DFT results

[MACE-MPA-0 (machine-learned potential)] Fe6BSiGe (space group P-6): V/N = 10.8 Å^3/atom
[r2SCAN meta-GGA] Sn2GePb5 (space group Pm), +1.5% biaxial strain in the (001) plane: V/N = 38.5 Å^3/atom
[HSE06 hybrid DFT] Ir2SrBaGe6 (space group Amm2): transverse sound velocity vt of the polycrystalline aggregate = 2.418 km/s, Debye temperature from elastic wave velocities = 292.3 K
[DFT (PBEsol)] CsScCdBr6 (space group P312), on the lattice of CsScCdCl6 (remark: without LO-TO splitting): maximum zone-center phonon frequency (no LO-TO splitting) = 281 cm⁻¹
[HSE06 hybrid DFT] AuBa2O2Cl (space group R-3m), (11-20) biaxial strain, ε = -1%: calculated band gap = 3.52 eV
[HSE12] CuPdSr2 (space group R3m): DOS within ~0.2 eV of EF = 0.565 states/eV per atom, average band velocity magnitude at EF = 5.585 10⁵ m/s
[DFT-LDA] AlIn2La3 (space group P-3m1) (remark: doubtful: it includes the strain energy of another functional's geometry): formation energy = -0.45 eV/atom
[MS-PBEl] B31 NiSi: V/N = 11.8 Å^3/atom; vs experimental value: volume 12.10 Å³/atom (diffraction)
[revPBE0] CdCN2 (space group R-3m): calculated minimum direct energy gap = 4.529 eV
[r2SCAN+rVV10] K2YO6I (space group Fm-3m), +3% biaxial strain in the (001) plane: calculated band gap = 2.72 eV
[r2SCAN meta-GGA] Al3La (space group Pm-3m): formation energy = -0.30 eV/atom; vs experimental value: Al3La (P63/mmc): formation enthalpy -176 kJ/mol, or -0.456 eV/atom (powder, direct calorimetry)
[DFT (PBEsol)] B5N3As2 (space group Imm2), keeping the B5N3P2 lattice: R(589 nm) = 22.85 %, k (589 nm) = 0.220, n(193 nm) = 3.267, k (193 nm) = 1.819
[r2SCAN meta-GGA] SnSi3 (space group P-4m2), under uniaxial strain of -3% in the [100] direction (remark: doubtful: the gap is so narrow that the bands may be crossed or inverted): calculated band gap = 0.03 eV
[r2SCAN meta-GGA] GaScN2 (space group Cm), under uniaxial strain of +1% in the [010] direction: calculated band gap = 2.23 eV
[PET-MAD-S 1.6 (machine-learned potential)] Ca2SnO4 (space group Pbam) (remark: without LO-TO splitting): maximum zone-center phonon frequency (no LO-TO splitting) = 609 cm⁻¹
[r2SCAN meta-GGA] Mo3WIr2Cu2 (space group C222): crystal density = 14.34 g/cm³, average nearest-neighbour interatomic distance = 2.633 Å, length of lattice vector a = 5.266 Å, b lattice parameter = 8.202 Å, unit-cell edge length c = 5.272 Å, average distance d_avg from W to the 12 nearest atoms = 2.725 Å